Computed values

Within DFT-r2SCAN, a sheet of PbBr2 (P-3m1) (1 layer) is found to have an IP of 7.31 eV. Within optB88-vdW, AgAu4CuSn6 (R3) is found to have a density of states within about 0.4 eV of the Fermi energy of 0.368 states/eV per atom. A (11-20) slab of In2CS (R3m) (7.7 Å film) was studied in rev-vdW-DF2, where its electron affinity χ equals 4.64 eV. The (010) surface of HfTiSi2 (P21/m) (7.4 Å film) was studied in DFT-r2SCAN, where its WF equals 3.75 eV. Within DFT (LDA), a 2D sheet of MoSTe (Cm) (2 layers) is found to have an IP of 5.16 eV. Within HSE06@PBE, a sheet of SnGeSe2 (P21/m) (2 layers) is found to have a computed Eg (direct) of 1.343 eV. Within DFT-r2SCAN, HfTiO4 (P21212) is found to have a computed largest energy gap near the Fermi level of 3.137 eV and a computed gap between the highest occupied and lowest unoccupied levels of 3.137 eV. Experimentally, HfTiO4 (orthorhombic, Pbcn) has an optical gap of 3.42 eV (film, as deposited, indirect allowed transition, XPS Hf:Ti 0.48:0.52, optical absorption). A neutral O vacancy in Ag5Pb2O6 (P-31m) (26-atom cell) was studied in DFT-PBEsol, where its density of states within about 0.4 eV of the Fermi energy equals 0.187 states/eV per atom. Zn4SiGe3N8 (P1) was studied in PET-MAD-S 1.6 (machine-learned potential), where its bulk elastic modulus equals 170 GPa. A (10-10) slab of ScAl3O6 (P-3m1) (5.4 Å film) was studied in SevenNet-l3i5 (machine-learned potential), where its surface formation energy equals 0.97 J/m^2. InAl3P4 (I-42m) was studied in PET-OMAD-S (machine-learned potential), where its volume equals 21.6 Å3/atom. Mn4Fe8Co3Ni (I4mm) was studied in DFT-r2SCAN, where its volume equals 12.1 Å3/atom. As substituting for Sb (next to 4 Ga) in Ga3Al3P4Sb2 (Pmm2) (1 in 4) was studied in AM05, where its computed largest energy gap near the Fermi level equals 0.755 eV and its computed gap between the highest occupied and lowest unoccupied levels equals 0.755 eV. AlGaO3 (R3c) was studied in B3LYP, where its computed energy gap equals 6.13 eV. Measurements on AlGaO3 (alloy, R-3c) find a band gap of 6.45 eV (film, XPS energy-loss onset). A sheet of MnBr2 was studied in LDA (VWN), where its maximum local spin moment equals 4.405 μ_B. A substitutional Fe dopant in Cu (Fm-3m) (1 in 27) was studied in DFT (LDA), where its spin polarisation in the vicinity of the Fermi level equals -32.02 %, its cell spin magnetic moment equals 3.074 μ_B and its maximum local spin moment equals 2.697 μ_B. Within DFT-r2SCAN, a (100) slab of anatase-type SnO2 (I41/amd) (4.0 Å film) is found to have an electron affinity χ of 5.26 eV. Experiment gives SnO2 (P42/mnm) an electron affinity of 4.8 eV. A (0001) slab of hcp Zn (P63/mmc) (4.9 Å film) was studied in MS2, where its computed energy gap equals 0.00 eV. Measurements on bulk Zn (P63/mmc) find a band gap of 0 eV (a metal, no gap). A (11-20) slab of In2AsSb (R-3m) (8.3 Å film) was studied in DFT-PBE, where its density of states within about 0.2 eV of the Fermi energy equals 0.567 states/eV per atom. Within DFT-PBE, the (110) surface of ScTaFe (Fmmm) (6.8 Å film) (remark: doubtful) is found to have a WF of 3.78 eV. Neutral H in an interstitial position in ZrTe2 (P-3m1) (under -0.75% of biaxial strain in the (0001) plane, 27-atom cell) was studied in PBE+D3(BJ), where its displacement d_max of the most displaced host atom equals 0.268 Å. O substituting for N in Zr4C3N (R-3m) (1 in 4) was studied in DFT-PBE, where its density of states within about 0.4 eV of the Fermi energy equals 0.196 states/eV per atom. A neutral Ga-on-S antisite (site 2 of 4) in AlIn3Ga2Te4S4 (Pm) (28-atom cell, from the pure elements) was studied in DFT-r2SCAN, where its formation energy E_f equals 1.91 eV. Within DFT-HSE06, a 2D sheet of BiSbSeTe2 (R3m) (2 layers) (remark: doubtful) is found to have an IP of 5.28 eV. Within PET-OMat-S (machine-learned potential), RbTiPBr2 (P-6m2) (remark: without LO-TO splitting) is found to have a highest Γ-point phonon frequency of 294 cm⁻¹. Within DFT-PBE, a (10-10) slab of wurtzite CdS (7.3 Å film) is found to have an IP of 5.96 eV. In experiments on CdS (P63mc), the ionisation energy is 7.21 eV. Within DFT-PBEsol, In3N2As (Imm2) is found to have a volume of 18.8 Å3/atom. Ga substituting for Cd in defect chalcopyrite CdIn2Te4 (I-4) (1 in 5) was studied in DFT-PBEsol (remark: doubtful), where its ΔE_sub equals 0.69 eV. Within DFT-PBEsol, a (100) slab of CaCoNiAs2 (I-4m2) (4.0 Å film) (remark: doubtful) is found to have a maximum local spin moment of 0.000 μ_B. Within DFT-PBE, a (001) slab of β-NiH (11.0 Å film) (remark: doubtful) is found to have a density of states within about 0.2 eV of the Fermi energy of 0.496 states/eV per atom. Within DFT-PBE, PbCdSSe (P63mc) (remark: doubtful) is found to have an orientationally averaged electronic relative permittivity εr,∞ of 8.293 and a polarization-averaged long-wavelength refractive index of 2.880. A (110) slab of MnFeNi (Pmmm) (8.0 Å film) was studied in DFT-r2SCAN (remark: doubtful), where its WF equals 4.85 eV.